Simulation summary

According to hybrid DFT (HSE06), tetragonal BaZrP<sub>2</sub> [P4/nmm] has an average DOS within approximately ±0.2 eV of the Fermi level of 0.062 states/eV per atom. According to DFT (PBEsol), orthorhombic Co<sub>2</sub>O<sub>3</sub> [Cmcm] (remark: not the ground state) has a net magnetic moment μ of 0.66 μ_B/atom. According to rigid-ion Morse (force field), trigonal Ca<sub>2</sub>ZnO<sub>3</sub> [P-3m1] has an incompressibility of 131 GPa. At the hybrid DFT (HSE06) level, orthorhombic Sn<sub>3</sub>Pb<sub>3</sub>C<sub>4</sub>Ge<sub>2</sub> [Pmm2] (-1% uniaxial strain along [100]) shows a computed band-gap energy of 0.00 eV. According to PET-OMat-S+D3(BJ) (machine-learned potential), monoclinic C<sub>4</sub>Cl<sub>6</sub>Ge<sub>2</sub>O<sub>4</sub>Ru [P2<sub>1</sub>/c] (at 2 GPa) has a mean atomic volume of 19.3 Å3/atom. When C4Cl6Ge2O4Ru (P21/c) at ambient pressure is measured, the volume is 22.58 Å³/atom (diffraction). At the DFT (PBEsol) level, tetragonal UCoP<sub>2</sub> [P4/nmm] shows a ΔH<sub>f</sub> of -0.82 eV atom⁻¹. According to DFT (r2SCAN), elpasolite Rb<sub>2</sub>KYF<sub>6</sub> [Fm-3m] has a conduction-band effective mass of 0.54 m0. According to DFT (PBEsol), cubic Fe<sub>2</sub>CoGe [F-43m] has a net magnetic moment μ of 1.25 μ_B/atom. Experimentally, Fe2CoGe (F-43m) has a saturation moment per atom of 1.25 μB (polycrystal, 5 K, SQUID magnetometry at 5 T).